Computed values

## In2TeSe (R3m), sheet, 1 layer
HSE06@PBE results
remark: doubtful
ionization energy: 5.7 eV

## AsP (R3m), (11-20) surface, 12.7 Å film
PBE+D3(BJ) results
ionization energy: 4.7 eV

## rubidium lithium fluoride RbLiF2 (C2/c), (001) surface, 11.6 Å film
PBEsol results
ionization energy: 6.1 eV

## arsenious oxide (As2O3) (Fdd2), two-dimensional crystal, 1 layer
r2SCAN+rVV10 results
ionization energy: 6.3 eV

## chalcopyrite AgAlSe2 (I-42d), (110) surface, 8.4 Å film
PBEsol results
ionization energy: 5.8 eV

## Ba-La-Bi compound BaLaBi (Imm2), (010) surface, 5.2 Å film
PBE results
ionization energy: 2.4 eV

## KCaCO3F (P-6m2), (11-20) surface, 12.9 Å film
PBE results
ionization energy: 5.7 eV

## gallium monoarsenide (GaAs), (110) surface, 6.0 Å film
r2SCAN results
ionization energy: 5.3 eV
measured: ionisation energy = 5.4 eV (single crystal, (110) face, cleaved surface, photoelectric yield spectra)

## Mo2SSe3 (P2/m), two-dimensional crystal, 2 layers
LAK results
ionization energy: 5.6 eV

## Ga2AlP2As (Imm2), (010) surface, 3.9 Å film
PBE results
ionization energy: 5.6 eV

## zinc-blende SiGe (F-43m), (110) surface, 7.8 Å film, hydrogen-capped
r2SCAN results
ionization energy: 4.7 eV

## Al2PAs (P3m1), (11-20) surface, 9.8 Å film
PBEsol results
ionization energy: 5.6 eV

## sodium copper selenide NaCuSe (P4/nmm), (100) surface, 10.1 Å film
PBE results
ionization energy: 3.5 eV

## KTlCl2 (P-3m1), (10-10) surface, 15.0 Å film
LDA results
ionization energy: 6.3 eV

## GeSiO4 (P-421m), (100) surface, 6.5 Å film
PBEsol results
ionization energy: 8.5 eV

## rutile-type zirconium(IV) oxide (P42/mnm), (001) surface, 4.9 Å film
PBEsol results
ionization energy: 4.7 eV

## tin platinum selenide SnPtSe4 (P2/m), two-dimensional crystal, 1 layer
LDA results
ionization energy: 5.6 eV

## BiSbTe3, sheet
PBEsol results
ionization energy: 5.2 eV

## monoclinic InGaO3, (001) surface, 11.8 Å film
TPSS results
ionization energy: 6.5 eV

## 3R-tungsten(IV) sulfide, two-dimensional crystal, 1 layer
HSE06@PBE results
ionization energy: 5.9 eV
measured: WS2 (R3m): ionisation energy = 5.74 eV (film, 1 layer)

## InGaSeTe, neutral Te vacancy in a sheet, 36-atom cell
PBE results
remark: doubtful
ionization energy: 5.1 eV

## CaAgGaSb2 (P3m1), (11-20) surface, 6.8 Å film
PBEsol results
ionization energy: 4.1 eV

## lead tin sulfide PbSnS2 (R-3m), (11-20) surface, 4.2 Å film
PBE results
ionization energy: 4.8 eV

## cesium hexabromoselenate(IV) (Cs2SeBr6) (Fm-3m), (111) surface, 18.5 Å film
HSE06@PBE results
ionization energy: 6.8 eV